First-principles data

- In1 Se1, two-dimensional crystal: PBEsol+D3(BJ) (remark: without LO-TO splitting) ω_max(Γ) 235 cm^-1
- cubic LaAlO3: DFT-PBEsol ρ_calc 6.606 g cm⁻³, mean nearest-neighbour (NN) spacing 2.043 Å, lattice parameter along the a axis 3.774 Å, average nearest-neighbor distance at the 12-coordinate La site 2.669 Å [experiment: a = 3.78 Å (perovskite); LaAlO3 (pseudocubic perovskite, R-3c): density 6.51 g/cm³ (single crystal, 298 K)]
- Sr3HfSnO7 (space group I4mm): DFT-PBEsol ΔEf -2.9 eV per atom
- CuPt-ordered InGaSb2 (space group R3m), +0.75% biaxial strain in the (0001) plane: DFT-r2SCAN lowest ω_opt(Γ) (< 0 if imaginary) 40.68 cm^-1
- Co3 Nb2 Ta1 (space group Cm, monoclinic): PET-OMat-S (machine-learned potential) volume 14 A^3/atom
- GaBP2 (space group P3m1), -0.8% biaxial strain in the (0001) plane: HSE06@PBE theoretical smallest valence-to-conduction band gap at the same k-point 1.937 eV
- hexagonal K3Sb, pressure: 3 GPa: GW (G₀W₀@PBEsol) theoretical smallest valence-to-conduction band gap at the same k-point 1.118 eV [experiment: K3Sb (hexagonal, Na3As type, P63/mmc): band gap 1.1 eV (n-type)]
- S2 Se2 V1 Zr1 (space group P3m1, trigonal): DFT (LDA) (remark: doubtful: it includes the strain energy of another functional's geometry) ΔEf -1.1 eV per atom
- hexagonal BaTiO3 (space group P63/mmc), +2% uniaxial strain along [0001]: DFT-PBE lattice parameter along the a axis 5.738 Å, c-axis lattice parameter 14.33 Å, ρ_calc 5.686 g cm⁻³, mean nearest-neighbour (NN) spacing 2.165 Å, distance from oxygen to the closest atom in its first coordination shell 1.978 Å, maximum first-shell bond length around oxygen 2.015 Å [experiment: unstrained BaTiO3 (6-layer polytype, P63/mmc): a = 5.724, c = 13.965 Å; unstrained BaTiO3 (hexagonal, P63/mmc): density 5.806 g/cm³]
- VHfTaC3 (space group P3m1), +1% biaxial strain in the (0001) plane: DFT-PBE lattice parameter along the a axis 3.183 Å, c-axis lattice parameter 30.27 Å, ρ_calc 11.17 g cm⁻³, mean nearest-neighbour (NN) spacing 2.204 Å, distance from carbon to the closest atom in its first coordination shell 2.160 Å, maximum first-shell bond length around carbon 2.320 Å
- Se1 Ti1 (space group P63/mmc, hexagonal): rev-vdW-DF2 density of states within about 0.2 eV of the Fermi energy 0.623 states/eV per atom
- N2 Si1 Zn1 (space group R3m, rhombohedral), biaxially strained by +1.5% in the (0001) plane: DFT-PBE lowest ω_opt(Γ) (< 0 if imaginary) 167.7 cm^-1
- YAlO3 (space group R32): DFT-PBEsol elastic stiffness constant C33 229.9 GPa, elastic stiffness constant C44 75.82 GPa, Poisson's ratio from the Hill-averaged bulk and shear moduli 0.312, longitudinal wave velocity of the polycrystalline aggregate 7.724 km/s, polycrystalline shear wave velocity 4.038 km/s, elastic Debye temperature θD 599.1 K [experiment: YAlO3 (perovskite structure, Pnma): longitudinal speed of sound 8.12 km/s (polycrystal), transverse speed of sound 4.57 km/s (polycrystal)]
- C1 Ge2 Si2 Sn1 (space group Imm2, orthorhombic), uniaxial strain ε = +1.6% along [010]: DFT (LDA) volume 19 A^3/atom
- NdAlGe (space group I41md), +2.4% biaxial strain in the (001) plane: WC theoretical band gap Eg 0.0 eV
- Al1 N1 O4 (space group P3221, trigonal): DFT-PBE (remark: doubtful: it includes the strain energy of another functional's geometry) total energy with respect to the P3121 structure -0.01 meV per atom